PtIn₂ (Fm3̄m) by DFT (r2SCAN) => theoretical density 10.74 g/cc, E_hull (compound itself excluded from the hull) -51 meV/atom, cohesion energy 4.09 eV per atom, density of states at the Fermi energy 0.37 per eV per atom [experiment: density 10.94 g/cm³ (damiaoite)]
(1 1 1) CrB-type TaB surface by DFT (r2SCAN) => surface energy σ 3.31 J/m²
Ca2FeIrO6 (P21/c) by r2SCANh (remark: the magnetic order is undecided) => largest site-resolved magnetic moment 3.91 Bohr magnetons, saturation magnetization 0.00 T
MnP-type FeP by DFT (r2SCAN) => relative increase in magnetic moments upon 1% volume expansion 3.67 %
GdBiO₃ (R3̄) by DFT (r2SCAN) (remark: not an altermagnet) => spin polarisation of the current along its most favourable direction 0.00 %, maximum altermagnetic spin splitting 0.00 eV, average altermagnetic (AM) splitting of opposite-spin bands 0.000 eV
Na2Ti3O7 (P21/m), compare: mixture by BEEF-vdW => E_f (BEEF-vdW) -2.791 eV per atom, BEEF-vdW ensemble standard deviation of the formation energy 0.256 eV per atom, spread in the energy relative to the mixture of competing phases 15 meV/atom, fraction of ensemble samples in which its formation from the competing phases is energetically favourable 66 % [experiment: formation enthalpy -3482 kJ/mol, or -3.007 eV/atom (298 K, Kubaschewski's thermochemical tables)]
Y₄Al₂O₉ (P2₁/c) by DFT (r2SCAN) => theoretical density 4.51 g/cc, E_hull (compound itself excluded from the hull) 20 meV/atom, cohesion energy 6.98 eV per atom [experiment: density 4.497 g/cm³ (ceramic, 99.5% dense, spark plasma sintered at 1800 C, Archimedes)]
FeRh₄Ga₅ (P4/mmm) by DFT (r2SCAN) => enthalpy of formation -0.58 eV per atom
CaCu₃Ni₄O₁₂ (Im3̄) by DFT (r2SCAN) => V/N 9.0 Å³/atom
Hf₂ZrC₂ (R3̄m), compare: mixture by LDA against the same mixture relaxed again => energy above the competing phase assemblage in the local-density approximation 49 meV/atom
(101̄7) La₂SnSe surface (R3̄m) by r2SCAN+rVV10 => work function 3.58 eV
Mn₂Fe₃Ga₃ (Pmmm) by DFT (r2SCAN) => shear modulus μ 58 GPa, Young's modulus 148 GPa
K2NiH5 (P4/mmm), (101) surface, no spin by DFT (r2SCAN) => surface energy σ 0.18 J/m²
(1 0 0) ordered AuBr₀.₅Cl₁.₅ surface (P1̄) by r2SCAN+rVV10 => surface energy σ 0.21 J/m²
hexagonal Fe₃Ge by PBEsol+DMFT at 600 K with a fixed double counting, paramagnetic => DMFT gap in the paramagnetic phase 0.0 eV, effective mass enhancement from dynamical mean-field theory 4.01, linear specific-heat coefficient γ (DMFT, per f.u.) 118.0 mJ/(mol K²), maximum root-mean-square z component of the instantaneous local moment in DMFT 2.24 Bohr magnetons, maximum single-axis long-lived local moment of the paramagnetic phase from DMFT 1.58 Bohr magnetons
ordered In₀.₁₂₅Ga₀.₈₇₅As (F4̄3m) by DFT (r2SCAN) => total magnetic moment per atom 0.00 Bohr magnetons per atom
rock-salt ZrN (Fm-3m) by DFT-PBEsol => calculated band-gap energy 0.00 eV [experiment: band gap 0 eV (a metal, no gap)]
ZrCr₂ (Cmcm) by PBEsol+DMFT at 600 K with a fixed double counting, paramagnetic => DMFT gap in the paramagnetic phase 0.0 eV, effective mass enhancement from dynamical mean-field theory 1.43, linear specific-heat coefficient γ (DMFT, per f.u.) 8.9 mJ/(mol K²), instantaneous local moment from dynamical mean-field theory 2.249 Bohr magnetons, DMFT persistent local moment 0.44 Bohr magnetons
HgInPSe (R3m) by DFT (r2SCAN) => total magnetic moment per atom 0.00 Bohr magnetons per atom
(3 2 1) Mo₆ZnSi surface (Pm3̄) by DFT (r2SCAN) => surface energy σ 3.02 J/m²
MnCo₃Ge₂ (P3̄m1) by DFT (r2SCAN) => theoretical density 8.91 g/cc, E_hull (compound itself excluded from the hull) 30 meV/atom, cohesion energy 4.38 eV per atom, density of states at the Fermi energy 0.28 per eV per atom
Sn₂Te₃ (R3̄m) by vdW-DF3-opt2 => enthalpy of formation -0.21 eV per atom
BaGe₂O₅ (Cmce) by the RPA on formation and cohesion (on r2SCAN's orbitals) => RPA cohesive energy 5.03 eV per atom, random-phase-approximation (RPA) formation energy -2.31 eV per atom
Hf5NbC6 (C2/m) by DFT (r2SCAN) => V/N 12.2 Å³/atom